Calculations on LaVN2 (P3121) with HSE06 yield a calculated band-gap energy of 0.00 eV.
Calculations on a (001) slab of Ni3GeSi2 (approximately 8 Å in thickness, {101}-oriented in the parent tetragonal frame, platinum in place of the outermost nickel) with PBEsol yield a calculated band-gap energy of 0.00 eV.
With PBEsol, we obtain for the (10-10) surface of MgNi (P63/mmc) (8.6 Å film) a calculated band-gap energy of 0.00 eV.
Calculations on pyrite-type platinic oxide (0 0 1) (7.4-Å-thick slab) with HSE06 yield a calculated band-gap energy of 0.94 eV. In the lab, PtO2 (P-3m1) shows a band gap of 1.3 eV (film, optical).
With HSE06, we obtain for ordered Cd0.4Zn0.6S (1 0 0) (#5) (17.6-Å-thick slab) a calculated band-gap energy of 2.10 eV.
With PBEsol, we obtain for ZrNiGa (#189) a calculated band-gap energy of 0.00 eV.
Calculations on a (100) slab of Ni2AgSn (~9 Å thick ({0001} of the parent hexagonal lattice), outermost Sn replaced by Sb) with HSE06 yield a calculated band-gap energy of 0.00 eV.
Calculations on a (111) slab of ordered Mg2Si0.25Sn0.75 (roughly 12 angstroms thick) with HISS+SOC yield a calculated band-gap energy of 0.70 eV.
With mTASK, we obtain for a two-dimensional (2D) nanosheet of ordered Zr0.25Ti0.75Te2 (#166) (number of layers: 1) a calculated band-gap energy of 0.00 eV.
Calculations on ZrSOI2 (#2) with HSE06+D3 yield a calculated band-gap energy of 2.98 eV.
Calculations on FrRb2Br3 (10-10) (#164) (8.6-Å-thick slab) with SG4 yield a calculated band-gap energy of 3.05 eV.
Calculations on a (001) slab of Y3Ag8 (approximately 11 Å thick, {210} in cubic notation, with gold replacing the outermost silver) with r²SCAN yield a calculated band-gap energy of 0.00 eV.